[GFN1-xTB (tight binding)] GeSi9 (space group Cm, no. 8), external pressure of 6 GPa: hole mass (harmonic mean over directions) = 0.281 m_e
[GGA-PBEsol] BCuO2 (space group P21/c, no. 14): electron effective mass = 1.23 m_e
[r²SCAN] NiAs-type AsCr: density of states within about 0.2 eV of the Fermi level = 0.487 states/eV per atom, spin polarisation near the Fermi level = 41.90 %, largest spin moment on one atom = 2.937 μB [measured: AsCr (MnP type, Pnma): ordered moment 1.7 μB (for Cr, double-helical magnetic order)]
[MACE-MPA-0 (machine-learned potential)] CdGe2O6Zn (space group R3, no. 146): shear modulus (Hill average) = 42.83 GPa, Young's modulus (Hill average) = 112.0 GPa, elastic constant C11 = 277.7 GPa, elastic constant C12 = 116.0 GPa, elastic constant C13 = 28.67 GPa, elastic constant C33 = 105.8 GPa
[BLYP] Hf2NbO8Ti (space group C2/m, no. 12) (remark: doubtful: it includes the strain energy of another functional's geometry): formation energy = -3.4 eV/atom
[GGA-PBE] nickeline (NiAs) (space group P63/mmc), -1% biaxial strain in the (0001) plane: density of states within about 0.2 eV of the Fermi level = 0.566 states/eV per atom, mean in-plane stress, positive in tension = -2.158 GPa
[optB86b-vdW] CoH4LiO4 (space group P-1, no. 2): hole mass (harmonic mean over directions) = 5.715 m_e
[GGA-PBEsol] BiNaSSe (space group I41md, no. 109), -1% biaxial strain parallel to (110): volume = 24 Å³/atom
[r²SCAN+SOC] Ti3AlC (space group Pm-3m) (remark: doubtful: it includes the strain energy of another functional's geometry): formation energy = -0.7 eV/atom
[GGA-PBEsol] AgRu (space group Pmma, no. 51): density = 11.49 g/cm³, mean distance to the nearest neighbour = 2.562 Å
[rigid-ion Morse (force field)] Ba3O9Sn2Zr (space group Cmmm, no. 65): bulk modulus = 162 GPa
[GGA-PBEsol] CoFe2Ni2 (space group R-3m, no. 166), +0.75% biaxial strain parallel to (0001): volume = 11 Å³/atom
[GGA-PBE] F10Pb3Ti (space group Pmmm, no. 47): lattice constant a = 3.829 Å, lattice constant b = 6.915 Å, lattice constant c = 7.445 Å, density = 7.240 g/cm³, mean distance to the nearest neighbour = 2.298 Å
[BLYP+D3] WZ InP (remark: without LO-TO splitting): highest zone-center phonon = 316 cm-1 [measured: InP (zincblende, F-43m): highest zone-centre phonon 308.2 cm⁻¹ (4.2 K, quoted from earlier work)]
[HSE06@PBE] BaK2S2 (space group P-3m1): theoretical smallest direct gap = 3.829 eV
[r²SCAN] β-N4Si3 (space group P63/m, no. 176), external pressure of 9 GPa: hole mass (harmonic mean over directions) = 0.994 m_e
[r²SCAN] w-BN (space group P63mc, no. 186), +2% biaxial strain parallel to (0001) (remark: without LO-TO splitting): highest zone-center phonon = 1120 cm-1 [measured: unstrained BN (hexagonal layered (h-BN), P63/mmc): highest zone-centre phonon 1365 cm⁻¹ (powder, Raman spectroscopy)]
[r²SCAN+rVV10] GeMoSi (space group I4mm, no. 107), -3% biaxial strain parallel to (001): density of states within about 0.2 eV of the Fermi level = 0.122 states/eV per atom
[MS2] cubic BaNbO3: density of states within about 0.2 eV of the Fermi level = 0.253 states/eV per atom
[GGA-PBEsol] Ba3O9SnTi2 (space group Pmm2, no. 25), +4.5% [010] uniaxial strain, lateral dimensions fixed: electron effective mass = 0.56 m_e
[GGA-PBE] B2CLaNi2 (space group I4/mmm, no. 139): formation energy = -0.4 eV/atom
[LDA] NW (space group I4/mmm, no. 139), +2.4% biaxial strain parallel to (001): density of states within about 0.2 eV of the Fermi level = 0.515 states/eV per atom, energy relative to the unstrained cell = 29.23 meV/atom, mean in-plane stress, positive in tension = 15.68 GPa
[MACE-MPA-0 (machine-learned potential)] MoSiC2 (space group P63mc), +2% biaxial strain in the (0001) plane, other dimensions held: energy relative to the unstrained cell = 10.62 meV/atom, mean in-plane stress, positive in tension = 7.133 GPa
[r²SCAN] W2MoTaS8 (space group P-6m2) (remark: doubtful): density of states within about 0.4 eV of the Fermi level = 0.169 states/eV per atom
[GGA-PBEsol] MnO2 (space group Pa-3, no. 205), nonmagnetic calculation: volume = 8 Å³/atom [measured: MnO2 (P42/mnm): volume 9.25 Å³/atom (diffraction)]
[HSE06@PBE] Br8Ge3Sn (space group P-6m2, no. 187): theoretical smallest direct gap = 2.924 eV
[PET-MAD-S 1.6 (machine-learned potential)] Al4AsIn4P4Sb3 (space group R3m, no. 160), +1% biaxial strain parallel to (0001), zero out-of-plane strain: energy relative to the unstrained cell = 2.345 meV/atom, mean in-plane stress, positive in tension = 1.383 GPa
[MACE-MPA-0 (machine-learned potential)] Ni2GeSi (space group P21/m) (remark: without LO-TO splitting): highest zone-center phonon = 355 cm-1
[GGA-PBE] zinc-blende NV (space group F-43m, no. 216) (remark: not the ground state): magnetic moment = 0.4 μB/atom
[GGA-PBEsol] Cd2P2Sr (space group P-3m1, no. 164): volume = 23 Å³/atom
[AM05] CNTaV (space group R3m, no. 160): density of states within about 0.2 eV of the Fermi level = 0.426 states/eV per atom, mean Fermi velocity = 4.684 10⁵ m/s
[PW91] CuO2V (space group P63/mmc, no. 194), external pressure of 3 GPa: density of states within about 0.2 eV of the Fermi level = 0.647 states/eV per atom, spin polarisation near the Fermi level = 99.75 %, largest spin moment on one atom = 1.788 μB